## CoFeLaO6Sr (F-43m, no. 216)
r2SCAN+U results
maximum on-site magnetic moment: 3.74 μ_B
magnetization: 0.62 T
energy advantage of parallel spin alignment over the best alternative arrangement: 37 meV per magnetic atom

## Ba3CoTa2O9 (P-3m1)
r2SCAN+U results
remark: the magnetic order is undecided
maximum on-site magnetic moment: 2.65 μ_B
magnetization: 0.00 T
energy advantage of parallel spin alignment over the best alternative arrangement: 0.0 meV per magnetic atom
observed: saturation moment per atom 0.1033 μB (hexagonal (trigonal) triple perovskite, powder, 2.1 K, magnetisation isotherm)

## TlFeF4 (thallium iron fluoride) (Ama2, no. 40)
DFT (PBE) results
maximum on-site magnetic moment: 3.70 μ_B
magnetization: 0.00 T
energy advantage of parallel spin alignment over the best alternative arrangement: -79 meV per magnetic atom

## LiFeAs (lithium iron arsenide) (P4/nmm, no. 129)
DFT (r2SCAN) results
maximum on-site magnetic moment: 2.82 μ_B
magnetization: 0.00 T
absolute value of the spin polarization at E_F: 0.0 %
energy advantage of parallel spin alignment over the best alternative arrangement: -120.8 meV per magnetic atom

## Ca4Mn3O9 (calcium manganese oxide) (Imm2, no. 44)
r2SCAN+U results
maximum on-site magnetic moment: 4.04 μ_B
magnetization: 0.00 T
energy advantage of parallel spin alignment over the best alternative arrangement: -104 meV per magnetic atom

## Cu2FO4P (C2/c, no. 15)
DFT (r2SCAN) results
maximum on-site magnetic moment: 0.71 μ_B
magnetization: 0.00 T
energy advantage of parallel spin alignment over the best alternative arrangement: -10 meV per magnetic atom

## CrO12OsSr4Tc2 (P-1, no. 2)
DFT (r2SCAN) results
maximum on-site magnetic moment: 2.23 μ_B
magnetization: 0.00 T
energy advantage of parallel spin alignment over the best alternative arrangement: -308 meV per magnetic atom

## Rb3GdF6 (rubidium gadolinium fluoride) (P-3m1, no. 164)
DFT (r2SCAN) results
remark: the magnetic order is undecided
maximum on-site magnetic moment: 6.83 μ_B
magnetization: 0.42 T
energy advantage of parallel spin alignment over the best alternative arrangement: 0.0 meV per magnetic atom

## MnNiBeAl intermetallic (F-43m, no. 216)
DFT (r2SCAN) results
maximum on-site magnetic moment: 3.41 μ_B
magnetization: 1.00 T
absolute value of the spin polarization at E_F: 27 %
energy advantage of parallel spin alignment over the best alternative arrangement: 120 meV per magnetic atom

## Co5Pt4H (cobalt platinum hydride) (I-4m2, no. 119)
DFT (r2SCAN) results
maximum on-site magnetic moment: 2.19 μ_B
magnetization: 1.08 T
absolute value of the spin polarization at E_F: 57 %
energy advantage of parallel spin alignment over the best alternative arrangement: 15 meV per magnetic atom

## YZrMn4 intermetallic (F-43m, no. 216)
DFT (r2SCAN) results
maximum on-site magnetic moment: 3.54 μ_B
magnetization: 0.00 T
absolute value of the spin polarization at E_F: 0.0 %

## Pt3VO8 (platinum vanadium oxide) (P-3m1, no. 164)
DFT (r2SCAN) results
remark: the magnetic order is undecided
maximum on-site magnetic moment: 0.85 μ_B
magnetization: 0.08 T
absolute value of the spin polarization at E_F: 100 %
energy advantage of parallel spin alignment over the best alternative arrangement: 0.0 meV per magnetic atom